Crystal  Symmetry  System  Theory  Remark  Result  experiment
Zn4SnSe4Te  R3m  -  PBE  -  hole mass (harmonic mean over directions) 0.317 m_e  -
monoclinic HfSSe  C2/m  applied [010]–[100] shear of +2.4%  rev-vdW-DF2  -  lowest optical phonon at the zone centre (negative if imaginary) 56.13 cm⁻¹  -
cubic Cs2I6LiSb  Fm-3m  (001) plane strained biaxially by +1.5%, remaining dimensions unchanged  r2SCAN  -  mean electron effective mass 0.37 electron masses  -
sudburyite (PdSb)  P63/mmc  -  PBE  -  volume 21.1 Å³ per atom  volume 20.10 Å³/atom (diffraction)
rhombohedral GeIr4Si  R-3m  -  r2SCAN  -  formation energy -0.29 eV per atom  -
cubic Ag3Nb  Pm-3m  -  LDA  -  volume 16.7 Å³ per atom  -
GeTe  -  isolated sheet  PW91  -  lowest optical phonon at the zone centre (negative if imaginary) 66.56 cm⁻¹  -
tetragonal GeLi2S4Sr  I-42m  ε_biax = -1.6% in the (001) plane  PBE  -  hole mass (harmonic mean over directions) 0.798 m_e  -
tetragonal HgPbSTe  P4/mmm  at 1.5 GPa  PBEsol  -  calculated band gap 0.00 eV  -
orthorhombic In2PtSr  Cmcm  applied [001]–[100] shear of +1.5%  PET-MAD-S 1.6 (machine-learned potential)  -  energy relative to the unstrained cell 0.933 meV/atom; shear stress 0.792 GPa  -
hexagonal NW  P6_3/mmc  -  PBEsol  -  volume 9.9 Å³ per atom  NW (P-6m2): volume 10.23 Å³/atom (diffraction)
Mg3MnCr8O16  Cm  -  r2SCAN  -  net magnetic moment 0.18 μB per atom  -
tetragonal Ge2PbSn  P-4m2  -  PET-OMat-S (machine-learned potential)  -  elastic constant C44 29.58 GPa; Poisson's ratio (Hill average) 0.268; longitudinal speed of sound in a polycrystal 3.387 km/s; transverse speed of sound in a polycrystal 1.907 km/s; elastic Debye temperature 199.5 K  -
cubic In2Pt  Fm-3m  -  PBEsol  -  lowest optical phonon at the zone centre (negative if imaginary) 139.1 cm⁻¹  -
rhombohedral Ge3N8Si3  R3  -  PBEsol  doubtful  hole mass (harmonic mean over directions) 1.458 m_e  -
tetragonal Cu3Mn5  I4/mmm  -  rSCAN  not the ground state  density of states within about 0.2 eV of the Fermi level 0.587 states/eV per atom; spin polarisation near the Fermi level -33.77 %; largest spin moment on one atom 3.506 μB  -
trigonal Al5GaN6  P3m1  -  HSE06  -  calculated band gap 4.79 eV  -
cubic AgCd  Pm-3m  -  PBE  -  bulk modulus 75 GPa  -
tetragonal Fe2Si2Y  I4/mmm  ε_biax = +1% in the (001) plane  PET-OMat-S (machine-learned potential)  -  volume 15.0 Å³ per atom  -
trigonal Bi2Pb3  P-3m1  -  PET-OMat-S (machine-learned potential)  doubtful: it relaxed to a cell whose proportions differ from the given one's by over 8%  bulk modulus 35 GPa  -
trigonal AlInN2  P3m1  -  LDA  -  calculated band gap 1.08 eV  Al0.5In0.5N (alloy, wurtzite, P63mc): optical gap 2.56 eV (film, sputtered on sapphire, degenerate n-type 10^20-10^21 cm-3, Burstein-Moss shifted)
monoclinic As5Ga8In2Sb5  Cm  -  PET-OMat-S (machine-learned potential)  -  shear modulus (Hill average) 28.70 GPa; Young's modulus (Hill average) 71.78 GPa  -
rhombohedral AlB3N2Sb2  R3m  -  BLYP  -  calculated band gap 0.00 eV  -
orthorhombic Ge2HfO8Ti  Pmm2  +1% axial strain in the [010] direction  PBE+D3(BJ)  -  volume 11.2 Å³ per atom  -